First-principles data

| Compound | Space group | measured | Functional | Theoretical energy gap [eV] |
|---|---|---|---|---|
| monoclinic chromium(III) chloride | - | optical gap 3.1 eV (monoclinic layered, optical transmission) | DFT-HSE06 | 3.88 |
| RhSBr | Pmmn | - | DFT-HSE06 | 0.77 |
| TlNaCs2F6 | Fm-3m | - | DFT-HSE06 | 5.66 |
| Cu4IBr2Cl | Pm | - | r²SCAN+rVV10 | 1.05 |
| BiNa6H2Br | Fm-3m | - | DFT-HSE06 | 1.93 |
| Li3InCl6 | Fmmm | - | DFT-r2SCAN | 4.09 |
| Bi2RbF7 | C2 | - | DFT-r2SCAN | 5.78 |
| MgLiCsTe2 | I-4m2 | - | HSEsol | 3.13 |
| SnPtY | Imm2 | - | DFT-r2SCAN | 0.00 |
| wurtzite-derived cadmium germanium nitride | - | - | DFT-HSE06 | 2.31 |
| InCsF3 | Fm-3m | - | DFT-HSE06 | 3.87 |
| Rb3NbTe4 | I-43m | - | r²SCAN+rVV10 | 1.32 |